Simulation summary

PET-OMat-S (machine-learned potential) run on CdSSnTe (Cm) finished: volume per atom = 28 Å^3/atom
r²SCAN run on Hf3Rh6ScY2 (I4mm) finished: volume per atom = 18 Å^3/atom
GFN1-xTB (tight binding) run on CGe5Si5Ta (P3m1) finished: volume per atom = 20 Å^3/atom
GGA-PBEsol run on BaNb2O6 (Pbcn) finished: volume per atom = 14 Å^3/atom [measured: BaNb2O6 (P21/c): volume = 13.86 Å³/atom (diffraction)]
MS-PBEl run on AlNi2V (P4/mmm), +1% biaxial strain in the (001) plane finished: volume per atom = 12 Å^3/atom
GGA-PBEsol run on AuCuF6 (R-3) finished: volume per atom = 14 Å^3/atom
rSCAN run on Br6KV (F-43m) finished: volume per atom = 34 Å^3/atom
DFT-LDA run on Mo4IrCoSi2 (P-4m2) finished: volume per atom = 13 Å^3/atom
SevenNet-0+D3(BJ) (machine-learned potential) run on C2H8FN4O4P (Cc), -0.5% uniaxial strain along [001] finished: volume per atom = 9 Å^3/atom [measured: unstrained C2H8FN4O4P (Cc): volume = 9.40 Å³/atom (120 K, diffraction)]
rev-vdW-DF2 run on O (I4/mmm), at 2 GPa finished: volume per atom = 10 Å^3/atom
r²SCAN run on MoSiZr (Pnma), -0.75% biaxial strain in the (001) plane finished: volume per atom = 17 Å^3/atom
SevenNet-l3i5 (machine-learned potential) run on NiAg5 (Cmmm) finished: volume per atom = 17 Å^3/atom
GGA-PBEsol run on Y4Hf3Zr3O18 (Cm) finished: volume per atom = 14 Å^3/atom
GGA-PBEsol run on AuSr2Zn (P21/m), -0.75% biaxial strain in the (001) plane finished: volume per atom = 29 Å^3/atom
HSE run on Ag2Rb2Se4Zr (C222), at 2 GPa finished: volume per atom = 29 Å^3/atom
rev-vdW-DF2 run on MnS2 (P63mc), -1.2% biaxial strain in the (0001) plane finished: volume per atom = 17 Å^3/atom [measured: unstrained MnS2 (Pa-3): volume = 18.76 Å³/atom (diffraction)]